PET-OMat-S (machine-learned potential) predicts that RuCo3Ni3 in R3m has a G$_{VRH}$ of 102.9 GPa, a Young's modulus (Voigt–Reuss–Hill average) of 261.1 GPa, a single-crystal elastic constant C11 of 360.5 GPa, a single-crystal elastic constant C12 of 129.4 GPa, a single-crystal elastic constant C13 of 86.77 GPa and a single-crystal elastic constant C33 of 363.5 GPa.

rVV10 gives C$_{4}$H$_{3}$Cl$_{2}$NS in P2$_{1}$/c (at 3 GPa) a hole effective mass (harmonic mean over directions) of 1.874 m₀.

TASK gives Al$_{2}$BAs$_{3}$ in Imm2 (+2.25% shear strain between [001] and [100]) a theoretical min. direct gap of 1.792 eV.

sX-LDA predicts that Sc3SbIn2F14 in Imm2 (at 5 GPa) has a theoretical min. direct gap of 4.386 eV.

DFT-PBEsol predicts that CrTi2MoN4 in R3m has a theoretical density of 6.737 g/cc, an average nearest-neighbor distance ⟨d$_{NN}$⟩ of 2.075 Å, a length of lattice vector a of 2.958 Å, a lattice parameter c of 29.24 Å and an average Mo-site bond length (6 nearest neighbors) of 2.157 Å.

optPBE-vdW gives Mo$_{3}$TaS$_{7}$Te in Pm an average volume per atom of 20.1 Å3/atom.

PBEsol+DMFT predicts that L12 trinickel aluminide has a maximum long-time d-shell magnetic moment in the paramagnetic phase of 0.147 Bohr magnetons, a largest equal-time local magnetic moment of any d shell of 0.998 Bohr magnetons and a quasiparticle mass enhancement of 1.646.

Experiment gives unstrained Ni0.5Pt0.5 (alloy, Fm-3m) a saturation moment per atom of 0.22 μB (average moment per atom). r2SCAN+SOC predicts that L10 NiPt (+4.5% shear strain between [001] and [100]) has a magnetization M of 0.60 μB per atom.

MACE-MPA-0 (machine-learned potential) gives Sc$_{4}$RhAu$_{2}$Ga in R-3m a G$_{VRH}$ of 34.65 GPa, a Young's modulus (Voigt–Reuss–Hill average) of 91.65 GPa, a single-crystal elastic constant C11 of 138.1 GPa, a single-crystal elastic constant C12 of 65.35 GPa, a single-crystal elastic constant C13 of 53.02 GPa and a single-crystal elastic constant C33 of 155.1 GPa.

SCAN predicts that krypton in P6$_{3}$/mmc (remark: doubtful) has a hole effective mass (harmonic mean over directions) of 3.300 m₀.

rVV10 gives InSnCrF$_{6}$ in P3 (remark: without LO-TO splitting) a highest Γ-point phonon frequency of 504 cm⁻¹.

PET-OMat-S (machine-learned potential) predicts that TiCo7 in P-6m2 (remark: without LO-TO splitting) has a highest Γ-point phonon frequency of 288 cm⁻¹.

PET-OMat-S (machine-learned potential) gives Y$_{4}$AlS$_{3}$ in I4/mmm an average volume per atom of 22.7 Å3/atom.

vdW-DF2 gives HfW$_{2}$S$_{8}$ in P-3m1 (remark: without LO-TO splitting) a highest Γ-point phonon frequency of 496 cm⁻¹.

DFT-PBEsol gives Re$_{3}$Pt$_{12}$Cu in P4/mmm a ΔH$_{f}$ of 0.01 eV atom⁻¹.

DFT-r2SCAN predicts that CsB$_{3}$S$_{5}$ in P1 has a hole effective mass (harmonic mean over directions) of 2.119 m₀.

MACE-MPA-0 (machine-learned potential) gives MnTa3B4 in Pmm2 a B$_{0}$ of 287 GPa.

DFT-HSE06 predicts that NiFe$_{3}$O$_{6}$ in Cmmm (-4.5% uniaxial strain along [001]) (remark: doubtful: the k-mesh, or the interpolation on it, may be too coarse) has a magnetization M of 0.54 μB per atom.

DFT-r2SCAN predicts that BaMn2Ge2 in I4/mmm (-2% biaxial strain in the (001) plane) has a magnetization M of 1.02 μB per atom.

DFT-PBEsol gives BaMoPO6 in P312 a ΔH$_{f}$ of -2.36 eV atom⁻¹.

DFT-PBEsol gives Li5PSe in P4/mmm an electron effective mass of 0.46 m₀.

DFT-PBEsol gives Sc$_{3}$Ti$_{5}$N$_{8}$ in R-3m (+2% uniaxial strain along [1-100]) an average volume per atom of 10.0 Å3/atom.

DFT-HSE06 predicts that GeMoSe$_{3}$Te in Pm has a theoretical band gap of 0.00 eV.

WC gives PbHgSe$_{2}$ in C2/m a near-Fermi-level density of states (DOS, window half-width ≈ 0.2 eV) of 0.124 states/eV per atom.